DFT results

Task: estimate the DFT-PBE result for cubic KTaO3 (uniaxial strain ε = -4.5% along [111]).
Answer: atomic volume 12.8 Å^3/atom
Experimentally, unstrained KTaO3 (Pm-3m) has a volume of 12.69 Å³/atom (298 K, diffraction).

Q: What does DFT-PBE give for HgZnSTe (Pmm2) (+1.6% biaxial strain in (001), no Poisson relaxation)?
A: The average nearest-neighbour interatomic distance is 2.569 Å, the shortest Te–neighbor distance in the first coordination shell is 2.681 Å and the maximum first-shell Te–neighbour separation r_max is 2.847 Å.

Q: What does DFT-PBE give for KYSn2O6 (P4/mmm)?
A: The electron band mass is 0.17 m0.

Task: estimate the DFT-r2SCAN result for inverse perovskite Ca3SnO.
Answer: arithmetic mean of the Voigt and Reuss shear moduli 51.38 GPa, Hill-averaged Young's modulus 120.1 GPa, elastic constant C11 120.6 GPa, elastic constant C12 30.36 GPa and elastic constant C44 56.05 GPa

Q: What does DFT-PBE give for ordered Hg0.25Zn0.75S (Cm)?
A: The formation energy per atom is -0.61 eV/atom.

Task: estimate the GW (G0W0@PBE) result for NaLiSiH6 (F-43m) (uniaxial strain ε = -0.5% along [111]).
Answer: calculated smallest direct gap 4.241 eV

Task: estimate the DFT-PBEsol result for rutile SnO2.
Answer: calculated smallest direct gap 0.836 eV
As measured, it has a band gap of 3.59 eV (rutile, direct forbidden).

Q: What does DFT-PBE give for LaYS3 (P3m1) (uniaxial strain ε = +1% along [11-20]) (remark: without LO-TO splitting)?
A: The highest optical phonon frequency at Γ is 281 cm-1.

Task: estimate the DFT-PBEsol result for PbTiO3 (Pm-3m) (pressurized to 8 GPa) (remark: without LO-TO splitting).
Answer: highest optical phonon frequency at Γ 533 cm-1
Experiment gives PbTiO3 (tetragonal, P4mm) at ambient pressure a highest zone-centre phonon of 794 cm⁻¹ (single crystal, A1(LO3) mode, Raman).

Task: estimate the DFT-PBEsol result for zinc-blende BP (F-43m) (-3% biaxial strain in the (001) plane).
Answer: mass per unit volume 3.148 g/cm3, average nearest-neighbour interatomic distance 1.928 Å, shortest B–neighbor distance in the first coordination shell 1.928 Å, maximum first-shell B–neighbour separation r_max 1.928 Å and lattice strain Δd/d0 of the (001) planes 1.397 %
Experiment gives unstrained BP (cubic, F-43m) a density of 2.97 g/cm³.

Task: estimate the SevenNet-l3i5 (machine-learned potential) result for Mn2FeCo (Pmmm) (+1.5% biaxial strain in the (001) plane) (remark: doubtful: it relaxed to a cell whose proportions differ from the given one's by over 8%).
Answer: atomic volume 10.9 Å^3/atom

Task: estimate the DFT-r2SCAN result for a sheet of LaI2.
Answer: workfunction 3.81 eV